1. Al$_{3}$Sr$_{3}$N$_{5}$ (P$\bar{1}$): DFT-r2SCAN largest principal value of the lattice thermal conductivity tensor at 300 K calculated with the r²SCAN functional 6.44 W m⁻¹ K⁻¹
2. InScTe$_{3}$ (2 0 $\bar{1}$) surface (C2/m): DFT-r2SCAN E$_{vac}$ − E$_{VBM}$ 5.35 eV
3. Sc$_{2}$SbS (10$\bar{1}$1) surface (P6$_{3}$/mmc): DFT-r2SCAN specific surface energy 0.91 J/m2
4. Ca2Ni2Rh (Immm): DFT-PBEsol resistivity of a square wire of width 8 nm at 300 K 20.0 μΩ·cm
5. AlV$_{4}$GeC$_{2}$ (P$\bar{6}$m2): DFT-r2SCAN crystal density 5.77 g/cm^3, E$_{hull}$ (compound itself excluded from the hull) 5 meV/atom, cohesive energy per atom 5.72 eV/atom, DOS at E$_{F}$ 0.42 per eV per atom
6. MgGeAs$_{2}$ (I$\bar{4}$2d): AMSET without the carriers' screening of phonons (r²SCAN's bands fitted to HSE06's, with spin-orbit coupling) n-type Seebeck coefficient S (10¹⁹ cm⁻³, 600 K, AMSET) -216 μV/K, AMSET electron mobility along the second-best axis at 600 K 400 cm² V⁻¹ s⁻¹, polar optical phonon scattering rate of electrons in the pure crystal at 600 K 20.3 per ps, Fröhlich scattering fraction for electrons in the impurity-free crystal at 600 K 90 %, ratio of the maximum n-type power factor along the best axis to the worst-axis power factor at the same carrier concentration (AMSET, 600 K) 1.2, electrical conductivity at an electron concentration of 10¹⁹ cm⁻³ and 600 K (AMSET) 317 S/cm
7. Sm$_{2}$O$_{2}$S (P$\bar{3}$m1): DFT-r2SCAN cell volume per atom 17.8 Å^3/atom; vs measured: volume 17.64 Å³/atom (diffraction)
8. Sn$_{3}$Cu$_{2}$Pr$_{2}$ (Cmcm): DFT-r2SCAN electrical resistivity due to phonon scattering at 300 K in the direction of highest conductivity, calculated with r²SCAN 34.86 μΩ·cm, ρ$_{max}$/ρ$_{min}$ over crystal directions in r2SCAN 4.63, r2SCAN electron-phonon resistivity at 77 K in the Ziman approximation 9.69 μΩ·cm, phonon-limited temperature coefficient of resistivity α (r2SCAN, 300 K) 0.347 % per K, electron transport lifetime τ$_{tr}$ at 300 K (Drude model, r2SCAN) 16.4 fs, r2SCAN plasma frequency 2.47 eV
9. YLi$_{4}$As$_{2}$ (10$\bar{1}$1) surface (R$\bar{3}$m): DFT-PBEsol specific surface energy 0.75 J/m2
10. BiNaO$_{2}$ (C2/c): DFT-r2SCAN cell volume per atom 15.5 Å^3/atom; vs measured: volume 15.60 Å³/atom (diffraction)
11. Sr$_{4}$N$_{2}$Cl$_{5}$ (0 1 1) surface (Immm): r²SCAN+rVV10 E$_{vac}$ − E$_{VBM}$ 4.68 eV
12. tetragonal spinel Mn$_{2}$CoO$_{4}$: DFT-HSE06 largest local moment 3.30 μ_B, spontaneous magnetization 0.00 T, FM stabilisation energy against the most favourable competing order -63 meV per magnetic atom; vs measured: Mn2CoO4 (spinel): saturation moment per atom 0.014 μB (4 K)